First-principles data

Compound & Space group & Case & Theory & Remark & Result & expt. \\
\hline
La2ScBiO6 & Fm-3m & - & LAK & - & reciprocal of the direction-averaged inverse hole effective mass 0.600 m_e & - \\
ilmenite-type MgGeO₃ & - & - & GLLB-SC & - & reciprocal of the direction-averaged inverse hole effective mass 2.254 m_e & - \\
CdCl2-type NiCl2 & R-3m & - & rev-vdW-DF2 & - & reciprocal of the direction-averaged inverse hole effective mass 1.251 m_e; maximum local spin moment 1.423 Bohr magnetons & ordered moment = 2.11 μB (for Ni) \\
InS & - & two-dimensional (2D) nanosheet, uniaxial strain εyy = +3.2%, y in-plane and ⊥ shortest lattice vector & r2SCAN & doubtful & reciprocal of the direction-averaged inverse hole effective mass 2.835 m_e & - \\
α-ZrNBr & - & under biaxial strain of -0.8% in the (001) plane & PBE+D3(BJ) & - & reciprocal of the direction-averaged inverse hole effective mass 0.737 m_e; strain energy per atom 1.760 meV atom⁻¹; half-trace of the in-plane stress tensor (compression negative) -1.567 GPa & - \\
Ga₃AlP₃As & Cm & [010] axis strained uniaxially by +3% & PBEsol & - & reciprocal of the direction-averaged inverse hole effective mass 0.190 m_e; strain energy per atom 6.877 meV atom⁻¹; stress along the uniaxial loading direction (positive for tension) 3.592 GPa & - \\
K3LiCr2O8 & P-3m1 & - & r2SCAN & doubtful & reciprocal of the direction-averaged inverse hole effective mass 3.567 m_e & - \\
Ga5PAs3Sb & Cm & - & r2SCAN & - & reciprocal of the direction-averaged inverse hole effective mass 0.123 m_e & - \\
BaCaTi₂O₆ & P4/mmm & - & PBEsol & doubtful & reciprocal of the direction-averaged inverse hole effective mass 1.130 m_e & - \\
β-Si3N4 & P63/m & -2% biaxial strain in the (10-10) plane & PBEsol & - & reciprocal of the direction-averaged inverse hole effective mass 1.047 m_e; half-trace of the in-plane stress tensor (compression negative) -9.931 GPa & - \\
SnPbHf₂O₆ & Amm2 & under biaxial strain of -1% in the (010) plane & r2SCAN & - & reciprocal of the direction-averaged inverse hole effective mass 0.574 m_e; strain energy per atom 2.445 meV atom⁻¹; half-trace of the in-plane stress tensor (compression negative) -2.569 GPa & - \\
ScIn₃O₆ & R3 & under biaxial strain of -0.8% in the (0001) plane & PBE & doubtful & reciprocal of the direction-averaged inverse hole effective mass 2.093 m_e & - \\
AlBNP & P3m1 & - & PBEsol & - & reciprocal of the direction-averaged inverse hole effective mass 0.393 m_e & - \\
Sc₅InN₆ & P2/m & - & r2SCAN & - & reciprocal of the direction-averaged inverse hole effective mass 0.477 m_e; Voigt–Reuss–Hill shear modulus 149.2 GPa; E_VRH 361.4 GPa & - \\
Ge₂NBr & Pmn2₁ & - & GLLB-SC & - & reciprocal of the direction-averaged inverse hole effective mass 0.796 m_e & - \\
Li₂AuCl₃ & P3̄m1 & - & PBE+D3 & - & reciprocal of the direction-averaged inverse hole effective mass 1.263 m_e & - \\